{"compound": "dihafnium sulfide", "space_group": "P6₃/mmc, no. 194", "method": "SCAN", "DOS near EF (about ±0.2 eV) [states/eV per atom]": 0.379}
{"compound": "AlYLa₂O₆", "space_group": "P4/mmm, no. 123", "method": "DFT-PBE", "atomic volume [Å³ per atom]": 13.7}
{"compound": "TiSi₄C₅", "space_group": "R3m, no. 160", "system": "at p = 4 GPa", "method": "DFT (LDA)", "unit-cell parameter a [Å]": 3.079, "unit-cell parameter c [Å]": 38.25, "mass per unit volume [g/cm3]": 3.494, "average nearest-neighbor distance [Å]": 1.878, "smallest first-neighbour distance of titanium [Å]": 1.953, "longest Ti bond length in the first coordination shell [Å]": 2.036}
{"compound": "ZnBeSeTe", "space_group": "P3m1, no. 156", "method": "PET-MAD-S 1.6 (machine-learned potential)", "second-order elastic constant C44 [GPa]": 27.96, "Poisson's ratio νH in the Hill approximation": 0.265, "polycrystalline longitudinal sound velocity [km s⁻¹]": 4.365, "shear sound speed (polycrystalline) [km s⁻¹]": 2.467, "Debye characteristic temperature from elastic data [K]": 287.8}
{"compound": "BiRbSe₂", "space_group": "R3̄m, no. 166", "method": "PBE+D3(BJ)", "electron band mass [m0]": 0.18}
{"compound": "InGa5P3As3", "space_group": "P3m1", "system": "at 4.5 GPa", "method": "DFT-r2SCAN", "directionally averaged hole effective mass (harmonic mean) [m0]": 0.215}
{"compound": "Mo₇WN₈", "space_group": "Cm, no. 8", "method": "MACE-MPA-0 (machine-learned potential)", "remark": "doubtful", "heat of formation [eV/atom]": -0.36}
{"compound": "Zn₄Se₃Te", "space_group": "P3m1, no. 156", "method": "SevenNet-0+D3(BJ) (machine-learned potential)", "B0 [GPa]": 60}
{"compound": "Sb₄S₃Te₃", "space_group": "C2/m, no. 12", "system": "uniaxially strained by +2.4% along [001]", "method": "SevenNet-0+D3(BJ) (machine-learned potential)", "strain energy [meV/atom]": 1.535, "uniaxial stress (tension positive) [GPa]": 0.746}
{"compound": "SrHfNi2Sb2", "space_group": "R3m", "system": "+2% uniaxial strain along [1-100]", "method": "DFT-PBEsol", "atomic volume [Å³ per atom]": 21.5}
{"compound": "4H-SiC", "space_group": "P63mc", "system": "-0.8% biaxial strain in the (0001) plane", "measured": "unstrained SiC (24-layer polytype, R3m): volume 10.37 Å³/atom (diffraction)", "method": "Tersoff (force field)", "atomic volume [Å³ per atom]": 10.2}
{"compound": "SnIn₃Cu₂", "space_group": "Amm2, no. 38", "system": "at p = 1.5 GPa", "method": "PET-MAD-S 1.6 (machine-learned potential)", "atomic volume [Å³ per atom]": 20.1}
{"compound": "Ge₂Ga₂S₅", "space_group": "P3̄m1, no. 164", "method": "rev-vdW-DF2", "atomic volume [Å³ per atom]": 19.3}
{"compound": "bismuth ferrite", "space_group": "R3m, no. 160", "measured": "BiFeO3 (perovskite): saturation moment per atom 0.01 μB (in a saturating field, 5 K, weak ferromagnetism of canted antiferromagnet, epitaxial film, SQUID magnetometry)", "method": "DFT-PBEsol", "magnetization M [μ_B/atom]": 0.62}
{"compound": "TaWMo2P4", "space_group": "Pmm2", "method": "DFT-r2SCAN", "heat of formation [eV/atom]": -0.70}
{"compound": "Al₅Co₂Ru₃", "space_group": "P2/m, no. 10", "method": "SevenNet-0 (machine-learned potential)", "min. optical phonon freq. at Γ (imag. as negative) [1/cm]": 92.52}
{"compound": "TiPbO₂S", "space_group": "P4mm, no. 99", "method": "GW (G₀W₀@LDA)", "calculated direct band gap [eV]": 2.569}
{"compound": "Cd₂Au₃Pd₂Si₃", "space_group": "P2/m, no. 10", "system": "cell parameters taken from Pd₂Au₃In₂Si₃", "method": "DFT-PBEsol", "average nearest-neighbor distance [Å]": 2.580, "average Cd-site bond length (10 nearest neighbors) [Å]": 2.951}
{"compound": "Ga₅P₃As₂", "space_group": "R3m, no. 160", "method": "DFT-PBE", "atomic volume [Å³ per atom]": 22.0}
{"compound": "SnMg₂GeO₆", "space_group": "R3, no. 146", "system": "uniaxially strained by +1.6% along [11̄00]", "method": "DFT-PBEsol", "strain energy [meV/atom]": 1.957, "uniaxial stress (tension positive) [GPa]": 3.905}
{"compound": "Co₂Hf", "space_group": "Fd3̄m, no. 227", "method": "AM05", "remark": "doubtful", "magnetization M [μ_B/atom]": 0.00}
{"compound": "HfNb3Si4", "space_group": "Pmmm", "system": "at 12 GPa", "method": "DFT-PBEsol", "longest Si bond length in the first coordination shell [Å]": 2.939, "volumetric change [%]": -6.301}
{"compound": "In₆PAs₅", "space_group": "Pm, no. 6", "system": "applied [001]–[100] shear of +4.5%", "method": "DFT-HSE06", "calculated direct band gap [eV]": 0.417}
{"compound": "NiFe₅", "space_group": "C2/m, no. 12", "system": "uniaxially strained by +1.2% along [010]", "method": "PET-OMat-S (machine-learned potential)", "strain energy [meV/atom]": 0.404, "uniaxial stress (tension positive) [GPa]": 0.915}